Computed values

| Formula | Space group | Case | experiment | Functional | Remark | Result |
|---|---|---|---|---|---|---|
| Ni2AsBr | P-6m2 | pressure: 10 GPa | - | DFT (PBEsol) | - | lattice constant a 3.515 Å; lattice constant c 5.377 Å; density 7.855 g/cm³; mean distance to the nearest neighbour 2.399 Å |
| AgCu3O2 | Cmce | +2% biaxial strain in the (001) plane | - | r2SCAN meta-GGA | - | lattice constant a 5.899 Å; lattice constant b 6.978 Å; lattice constant c 8.289 Å; density 6.434 g/cm³; mean distance to the nearest neighbour 1.888 Å; shortest distance from O to its first shell of neighbours 1.826 Å |
| MgGaAlO$_4$ | Imma | ε_[100] = -2.4%, uniaxial | - | DFT (PBEsol) | - | lattice constant a 5.640 Å; lattice constant b 5.850 Å; lattice constant c 8.374 Å; density 4.448 g/cm³; mean distance to the nearest neighbour 1.935 Å; shortest distance from Al to its first shell of neighbours 1.919 Å |
| Na$_2$Sr$_2$CS | P-6 | ε_[0001] = +1.5%, uniaxial | - | DFT (PBEsol) | - | lattice constant a 7.181 Å; lattice constant c 8.722 Å; density 3.393 g/cm³; mean distance to the nearest neighbour 2.776 Å; shortest distance from S to its first shell of neighbours 2.788 Å; longest distance from S to its first shell of neighbours 3.142 Å |
| orthorhombic CaCl$_2$ | Pnnm | -2.4% biaxial strain parallel to (010) | CaCl2 (Pnnm): a = 6.24, c = 4.2 Å (on the paper's own axes); unstrained CaCl2 (Pnnm): density = 2.16 g/cm³ (298 K) | DFT (PBE) | - | lattice constant a 6.247 Å; lattice constant b 6.669 Å; lattice constant c 4.095 Å; density 2.160 g/cm³; mean distance to the nearest neighbour 2.741 Å; shortest distance from Cl to its first shell of neighbours 2.741 Å |
| NaZn$_2$ | P6/mmm | - | - | DFT (PBEsol) | - | lattice constant a 4.606 Å; lattice constant c 2.946 Å; density 4.716 g/cm³; mean distance to the nearest neighbour 2.755 Å; shortest distance from Na to its first shell of neighbours 2.946 Å; longest distance from Na to its first shell of neighbours 3.040 Å |
| Al$_3$O$_4$ | Imma | - | - | DFT (PBE) | - | lattice constant a 5.570 Å; lattice constant b 6.092 Å; lattice constant c 8.128 Å; density 3.491 g/cm³; mean distance to the nearest neighbour 1.925 Å |
| Ni$_4$As$_3$Bi | Pmm2 | ε_[100] = -0.5%, uniaxial | - | DFT (PBE) | - | lattice constant a 3.739 Å; lattice constant b 5.139 Å; lattice constant c 6.632 Å; density 8.713 g/cm³; mean distance to the nearest neighbour 2.459 Å; shortest distance from As to its first shell of neighbours 2.400 Å |
| CsRbF$_2$ | P4/mmm | - | - | DFT (PBE) | - | lattice constant a 4.209 Å; lattice constant c 5.943 Å; density 4.043 g/cm³; mean distance to the nearest neighbour 2.972 Å |
| InTe | P6$_3$/mmc | - | InTe (tetragonal, I4/mcm): density = 6.29 g/cm³ | PBE+D3(BJ) | - | lattice constant a 4.314 Å; lattice constant c 17.58 Å; density 5.681 g/cm³; mean distance to the nearest neighbour 2.825 Å; shortest distance from In to another atom 2.789 Å |
| TiTaRu$_2$ | P4/mmm | - | - | DFT (PBE) | - | lattice constant a 3.104 Å; lattice constant c 6.338 Å; density 11.72 g/cm³; mean distance to the nearest neighbour 2.691 Å |
| GdLaAg$_4$Sn$_4$ | P4mm | - | - | DFT (PBEsol) | - | lattice constant a 4.464 Å; lattice constant c 11.76 Å; density 8.523 g/cm³; mean distance to the nearest neighbour 2.823 Å; shortest distance from Ag to its first shell of neighbours 2.596 Å; longest distance from Ag to its first shell of neighbours 2.803 Å |
| LaTi$_2$BiO$_6$ | R32 | +1.6% biaxial strain parallel to (0001) | - | r2SCAN meta-GGA | - | lattice constant a 5.781 Å; lattice constant c 12.84 Å; density 7.234 g/cm³; mean distance to the nearest neighbour 2.107 Å; shortest distance from La to its first shell of neighbours 2.446 Å; longest distance from La to its first shell of neighbours 2.748 Å |
| HfTiO$_4$ | P-42$_1$m | -0.8% biaxial strain parallel to (110) | unstrained HfTiO4 (Pbcn): density = 7.21 g/cm³ | DFT (PBE) | - | lattice constant a 4.751 Å; lattice constant c 6.165 Å; density 6.931 g/cm³; mean distance to the nearest neighbour 1.977 Å; shortest distance from Ti to its first shell of neighbours 1.941 Å; longest distance from Ti to its first shell of neighbours 2.037 Å |
| ZrTe$_2$ | P-3m1 | +2% biaxial strain parallel to (0001) | unstrained ZrTe2 (P-3m1): a = 3.956, c = 6.657 Å, density = 6.38 g/cm³ | PBE+D3(BJ) | - | lattice constant a 3.955 Å; lattice constant c 6.479 Å; density 6.556 g/cm³; mean distance to the nearest neighbour 2.900 Å; shortest distance from Zr to its first shell of neighbours 2.900 Å; longest distance from Zr to its first shell of neighbours 2.900 Å |
| α-GeTe | R3m | -0.5% biaxial strain parallel to (11-20) | unstrained GeTe (R3m): density = 6.14 g/cm³; unstrained GeTe (rhombohedral, R3m): a = 4.156, c = 10.663 Å | DFT (PBEsol) | - | lattice constant a 4.150 Å; lattice constant c 10.43 Å; density 6.389 g/cm³; mean distance to the nearest neighbour 2.824 Å; shortest distance from Te to its first shell of neighbours 2.824 Å; longest distance from Te to its first shell of neighbours 3.118 Å |
| VMoCo$_2$Si$_2$ | Pmn2$_1$ | - | - | DFT (PBEsol) | - | lattice constant a 3.528 Å; lattice constant b 5.975 Å; lattice constant c 6.821 Å; density 7.412 g/cm³; mean distance to the nearest neighbour 2.321 Å; shortest distance from V to its first shell of neighbours 2.519 Å |
| Lu$_2$Cr$_2$O$_7$ | I4$_1$/amd | - | - | PBE+U | - | lattice constant a 7.007 Å; lattice constant c 9.930 Å |
| K2LiMnF6 | I4/mmm | - | - | PBE+U | - | lattice constant a 5.788 Å; lattice constant c 8.094 Å |
| AgMn3N | P-4m2 | +1% equibiaxial strain in (001) | - | DFT (PBEsol) | - | lattice constant a 3.949 Å; lattice constant c 3.769 Å; density 8.100 g/cm³; mean distance to the nearest neighbour 2.081 Å; shortest distance from Ag to its first shell of neighbours 2.683 Å; longest distance from Ag to its first shell of neighbours 2.792 Å |
| tetragonal SrHfO$_3$ | I4/mcm | 2.5 GPa | SrHfO3 (perovskite) at ambient pressure: density = 7.74 g/cm³ (from unit-cell volume) | r2SCAN meta-GGA | - | lattice constant a 5.701 Å; lattice constant c 8.240 Å; density 7.790 g/cm³; mean distance to the nearest neighbour 2.168 Å; mean distance from the Hf site to its 6 nearest neighbours 2.060 Å |
| Hf$_7$V | P-6m2 | -2% biaxial strain parallel to (0001) | - | DFT (PBEsol) | doubtful | lattice constant a 3.080 Å; lattice constant c 19.76 Å; density 13.30 g/cm³; mean distance to the nearest neighbour 2.981 Å; shortest distance from V to its first shell of neighbours 2.817 Å; longest distance from V to its first shell of neighbours 3.080 Å |
| perovskite MgCNi$_3$ | - | - | a = 3.811 Å (295 K, time-of-flight neutron powder diffraction) | DFT (PBE) | - | lattice constant a 3.819 Å; density 6.334 g/cm³; mean distance to the nearest neighbour 2.068 Å |
| In$_4$S$_5$Se | C2 | - | - | DFT-LDA | - | lattice constant a 11.41 Å; lattice constant b 6.560 Å; lattice constant c 7.043 Å; density 5.286 g/cm³; mean distance to the nearest neighbour 2.542 Å; β of the conventional cell 123.6 ° |
| Au10CdSn | C2 | - | - | DFT (PBEsol) | - | lattice constant a 10.01 Å; lattice constant b 5.145 Å; lattice constant c 8.633 Å; density 17.11 g/cm³; mean distance to the nearest neighbour 2.858 Å; β of the conventional cell 106.1 ° |
| SnBi$_2$Se$_4$ | F222 | - | - | DFT (PBEsol) | - | lattice constant a 8.284 Å; lattice constant b 8.290 Å; lattice constant c 11.61 Å; density 7.106 g/cm³; mean distance to the nearest neighbour 2.913 Å |
| Lu$_4$CoSn$_8$ | Pmm2 | +0.5% biaxial strain parallel to (001) | - | r2SCAN meta-GGA | - | lattice constant a 4.361 Å; lattice constant b 4.376 Å; lattice constant c 16.36 Å; density 9.086 g/cm³; mean distance to the nearest neighbour 2.887 Å; shortest distance from Sn to its first shell of neighbours 2.415 Å |
| WMoO$_6$ | P4mm | -1.5% biaxial strain parallel to (001) | - | DFT (PBE) | - | lattice constant a 5.251 Å; density 5.430 g/cm³; mean distance to the nearest neighbour 1.808 Å; longest distance from O to its first shell of neighbours 1.896 Å |
| Nb$_3$WMo$_3$ | R3m | +2% biaxial strain parallel to (0001) | - | r2SCAN meta-GGA | - | lattice constant a 3.139 Å; lattice constant c 43.16 Å; density 10.15 g/cm³; mean distance to the nearest neighbour 2.706 Å; shortest distance from Nb to its first shell of neighbours 2.715 Å; longest distance from Nb to its first shell of neighbours 3.139 Å |
| LiCr$_3$Fe$_3$P$_4$ | P-6m2 | - | - | DFT (PBE) | - | lattice constant a 6.911 Å; lattice constant c 3.149 Å |
| Mg$_2$STe | P3m1 | +2.4% biaxial strain parallel to (11-20) | - | DFT (PBE) | - | lattice constant a 4.372 Å; lattice constant c 7.187 Å; density 2.975 g/cm³; mean distance to the nearest neighbour 2.575 Å; shortest distance from Te to its first shell of neighbours 2.756 Å; longest distance from Te to its first shell of neighbours 2.859 Å |
| Ga$_2$AlAs$_3$ | P-4m2 | 44% unlike-species pairs, P-4m2 ordering | - | DFT (PBEsol) | - | lattice constant a 4.026 Å; lattice constant c 17.04 Å; density 4.705 g/cm³; mean distance to the nearest neighbour 2.461 Å |